DFT results

At the optPBE-vdW level, La1 O1 (Fm-3m) shows a volume of 17 Å³/atom.

At the r2SCAN+SOC level, ZrZnAl2 (P4/mmm) shows a density of states within about 0.4 eV of the Fermi level of 0.239 states/eV per atom.

At the MVS level, Bi1 Lu1 O4 (C2/c) shows a hole mass (harmonic mean over directions) of 3.014 m_e.

At the DFT-HSE06 level, Al1 Sb1 (P42/mnm) shows a calculated band gap of 1.3 eV. Experimentally, Al1 Sb1 (F-43m) has a band gap of 1.68 eV (27 K).

At the HSEsol level, ordered Al2As0.5Sb0.5Bi (P2/m) (under an applied pressure of 2 GPa) shows a volume of 22 Å³/atom.

According to vdW-DF2, Br6 Ca2 Sr1 (P-62m) has a lowest optical phonon at the zone centre (negative if imaginary) of -83.54 cm⁻¹.

According to DFT-r2SCAN, In1 S1 (Pnnm) (biaxial ε_∥ = -2.4%, (100) plane) has a longest distance from S to its first shell of neighbours of 2.537 Å and a strain normal to the (100) plane of 4.946 %.

At the PET-OMAD-S (machine-learned potential) level, Pb2SiS4 (Ama2) shows a shear modulus (Hill average) of 14.08 GPa, a Young's modulus (Hill average) of 37.25 GPa, a Poisson's ratio (Hill average) of 0.323, a longitudinal speed of sound in a polycrystal of 3.080 km/s, a transverse speed of sound in a polycrystal of 1.576 km/s and an elastic Debye temperature of 182.6 K.

According to rev-vdW-DF2, In1 Pd3 (Pm-3m) (uniaxial [110] strain of +1.6%) has a density of states within about 0.2 eV of the Fermi level of 0.825 states/eV per atom, a mean Fermi velocity of 3.494 10⁵ m/s, an energy relative to the unstrained cell of 1.169 meV/atom and a uniaxial stress, positive in tension of 1.512 GPa.

According to MS-PBEl, Mo1 Pt1 (P21/m) has a density of states within about 0.2 eV of the Fermi level of 0.816 states/eV per atom.

According to DFT-r2SCAN, Al6 N5 P1 (P31m) (biaxial ε_∥ = +2.4%, (0001) plane) has a lattice constant a of 5.731 Å, a lattice constant c of 5.092 Å, a density of 3.015 g/cm³, a mean distance to the nearest neighbour of 1.946 Å, a shortest distance from Al to its first shell of neighbours of 1.895 Å and a longest distance from Al to its first shell of neighbours of 2.037 Å.

At the CHGNet 0.3.0 (machine-learned potential) level, Cu2HgSiS4 (Pc) (+3% shear strain between [001] and [010]) shows an energy relative to the unstrained cell of 0.486 meV/atom and a shear stress of 0.268 GPa.

At the DFT-r2SCAN level, V10InGa (C2/m) shows a formation energy of -0.1 eV/atom.

According to GW (G0W0 from HSE06), delafossite ScCuO2 (R-3m) has a calculated smallest direct gap of 3.859 eV. In experiments on ScCuO2 (R-3m), the optical gap is 3.88 eV (3-layer polytype, powder, UV-vis absorption spectra).

At the DFT-HSE06 level, Al1 Au2 Cu9 (P-3m1) shows a density of states within about 0.4 eV of the Fermi level of 0.257 states/eV per atom.

At the DFT-PBEsol level, Ga3 Hf1 O3 Zr5 (Cm) shows a longitudinal speed of sound in a polycrystal of 5.254 km/s, a transverse speed of sound in a polycrystal of 2.537 km/s and an elastic Debye temperature of 340.7 K.

According to DFT (LDA), BeHg4STe4 (Imm2) has a calculated band gap of 0.0 eV.

At the DFT-PBEsol level, Mg2 O4 Si1 (Cmc21) (under an applied pressure of 5 GPa) (remark: without LO-TO splitting) shows a highest zone-center phonon frequency of 897 cm-1. Measurements on Mg2 O4 Si1 (spinel, Fd-3m) at ambient pressure find a highest zone-centre phonon of 837 cm⁻¹ (powder, micro-Raman).

At the MACE-MPA-0 (machine-learned potential) level, Cr4 Ta1 Ti1 (F-43m) (biaxial ε_∥ = +1%, (110) plane) shows a lowest optical phonon at the zone centre (negative if imaginary) of 118.0 cm⁻¹.

At the DFT-HSE06 level, Br1 Ca1 P1 Sr1 (R3m) shows a mean electron effective mass of 0.45 m_e.

According to DFT-PBEsol, Ga1 In5 (C2/m) has a calculated band gap of 0.0 eV.

According to r2SCAN+D3(BJ)-ATM, Al1 F1 O4 Si1 Sr1 (C2/c) (remark: doubtful) has a hole mass (harmonic mean over directions) of 2.027 m_e.

At the PBEsol+SOC level, Cu3 Ta1 (P4/mmm) shows a density of states within about 0.4 eV of the Fermi level of 1.294 states/eV per atom.

At the DFT-PBEsol level, Au2 Ba1 Ga1 (R-3m) (remark: without LO-TO splitting) shows a highest zone-center phonon frequency of 166 cm-1.